First-principles data

At the PBE level, HgTe (space group P3221) shows a volume of 33.7 Å³/atom. Measurements on HgTe (F-43m) find a volume of 33.50 Å³/atom (diffraction).
At the PBE+D3(BJ) level, ZrSe2 (space group P-3m1) (-1% uniaxial strain along [1-100]) shows a lattice constant a of 3.707 Å, a lattice constant c of 6.024 Å, a theoretical density of 5.735 g/cc, an average nearest-neighbor distance of 2.674 Å, a shortest Se–X distance (X in the first shell) of 2.674 Å and a longest center-to-vertex distance in the Se coordination polyhedron of 2.681 Å. As measured, unstrained ZrSe2 (C6, P-3m1) has a = 3.76, c = 6.15 Å (Zr-rich Zr1+xSe2, x 0.05 to 0.08). As measured, unstrained ZrSe2 (P-3m1) has a density of 5.47 g/cm³.
According to SevenNet-l3i5+D3(BJ) (machine-learned potential), SnSiO₄ (space group P2₁) has a volume of 14.3 Å³/atom.
According to r2SCAN, Zr₂TiSSe₅ (space group Cm) (at p = 4 GPa) (remark: doubtful) has an electronic density of states near the Fermi level (within about 0.2 eV) of 0.076 states/eV per atom.
According to PBEsol, Sc4AgPb (space group P-6m2) has an electronic density of states near the Fermi level (within about 0.2 eV) of 1.271 states/eV per atom.
According to RPBE, γ-copper(I) chloride (+2% uniaxial deformation along [001]) has an energy relative to the unstrained structure of 0.404 meV/atom and a uniaxial stress σ (positive in tension) of 0.348 GPa.
At the TPSS level, Ti₂MoWSi₈ (space group C222) shows a computed electronic band gap of 0.00 eV.
According to LDA, PdNi₃Ge₄ (space group Pm) (remark: doubtful: it includes the strain energy of another functional's geometry) has a formation enthalpy of -0.39 eV atom⁻¹.
At the PET-MAD-S 1.6 (machine-learned potential) level, K2PdF4 (space group P4/mmm) shows a compression modulus of 25 GPa.
At the PBEsol level, GeSi₇ (space group R3) (-0.5% biaxial strain parallel to (0001)) (remark: doubtful) shows an electronic density of states near the Fermi level (within about 0.2 eV) of 0.122 states/eV per atom.
At the PBEsol+D3 level, a nanosheet of As₂Se₃ (arsenic triselenide) shows an E_vac − E_VBM of 5.20 eV.
According to PBE, NaLiTa₂O₄ (space group P3̄m1) (remark: without LO-TO splitting) has a highest phonon wavenumber at q = 0 (without LO–TO splitting) of 651 1/cm.